Computed values

Within r2SCAN, LiPt2Cu3 (space group Pmmm) is found to have a ρ_calc of 12.69 g/cc, a signed distance to the hull of all other phases (positive above) of 56 meV/atom, a cohesive energy Ec of 4.37 eV atom⁻¹ and a density of states at the Fermi energy of 0.33 per eV per atom.

Within r2SCAN+U, Co₃CaAs₈O₁₆ (space group P4̄b2) is found to have a largest atomic magnetic moment of 2.60 μB, a μ_0M_s of 0.00 T and a magnetic energy difference ΔE = E_other − EFM (lowest-energy other order) of -3 meV per magnetic atom.

TiHfGa₄Ba₈Te₂O₂₄ (space group R3̄m) was studied in DD-r2SCANH with spin-orbit coupling, where its calculated bandgap energy equals 4.55 eV.

triclinic WCuO₄ (space group P1̄) was studied in r2SCAN, where its ρ_calc equals 7.74 g/cc, its signed distance to the hull of all other phases (positive above) equals 4 meV/atom and its cohesive energy Ec equals 5.67 eV atom⁻¹. Measurements on it find a density of 7.5 g/cm³ (298 K).

Cs2SrF4 (space group I4/mmm) was studied in r2SCAN+rVV10, where its bulk modulus K equals 37 GPa.

Within r2SCAN, YMg5Si (space group P4/nmm) is found to have a bulk modulus K of 52 GPa.

W₃TaZn₄Ba₈O₂₄ (space group Pm3̄m) was studied in r2SCAN, where its formation enthalpy equals -2.72 eV atom⁻¹.

Nb₂Hf₃Sb₃ (space group P4/mmm) was studied in r2SCAN, where its elastic shear modulus equals 35 GPa and its elastic modulus equals 96 GPa.

Within r2SCAN+rVV10, (CH4)3(S6) (space group P1) (no spin) is found to have an atomic volume of 13.3 Å^3/atom.

K3Al2F9 (space group P63/m) was studied in r2SCAN+rVV10, where its calculated minimum direct band gap equals 7.09 eV.

delafossite CoCuO₂ (space group R3̄m) was studied in r2SCAN+U, where its calculated minimum direct band gap equals 2.43 eV.

delafossite AlAgO₂(011̄2) (space group R3̄m) (slab: large) was studied in the study of adsorption in HSE06 (starting from r2SCAN+rVV10's structures), where its CO adsorption energy (HSE06) equals -0.19 eV.

Within r2SCAN, Cu₂Te (space group C2/m) is found to have a calculated bandgap energy of 0.00 eV. Experiment gives Cu2Te (phase not stated) an optical gap of 1.04 eV (approximate value, optical).

Within r2SCAN+rVV10, TaHfTe (space group P4/nmm) is found to have an atomic volume of 22.9 Å^3/atom.

In3AsSe6 (space group P-1) was studied in r2SCAN, where its r2SCAN electronic dielectric constant equals 8.67.

Within r2SCAN+rVV10, HfSiSe (space group P4/nmm) is found to have a ρ_calc of 8.79 g/cc, a signed distance to the hull of all other phases (positive above) of -63 meV/atom, a cohesive energy Ec of 5.87 eV atom⁻¹ and a density of states at the Fermi energy of 0.10 per eV per atom. When it is measured, the density is 8.65 g/cm³ (tetragonal, X-ray density).

Li₃N (space group Pm3̄m) was studied in HSE06, where its magnetic moment equals 0.00 μ_B/atom.

monoclinic BiSrO₃ was studied in PBEsol, where its ρ_calc equals 7.46 g/cc.

Li₈GeO₆ (space group P6₃cm) was studied in r2SCAN, where its atomic volume equals 9.2 Å^3/atom. Experiment gives Li8GeO6 (P63cm) a volume of 9.37 Å³/atom (diffraction).

Within r2SCAN, Cd₇Mg₁₆Bi₂Te₂₃(010) (space group P1) is found to have a surface energy per unit area of 0.30 J m⁻².

ordered W₀.₇₅Mo₀.₂₅(110) (space group Fm3̄m) was studied in the study of adsorption in HSE06 (starting from r2SCAN's structures), where its hydrogen adsorption energy calculated with the HSE06 hybrid functional equals -0.87 eV.

Within r2SCAN, MnPt4 (space group I4/m) is found to have an atomic volume of 15.1 Å^3/atom.

Within HSE06, kyawthuite (BiSbO4) (space group C2/c) is found to have a calculated minimum direct band gap of 4.39 eV, a ρ_calc of 8.25 g/cc and a signed distance to the hull of all other phases (positive above) of -67 meV/atom.

Within HSE06, ordered Mg₀.₇₅Zn₀.₂₅O (space group C2/m) is found to have a formation enthalpy of -2.43 eV atom⁻¹.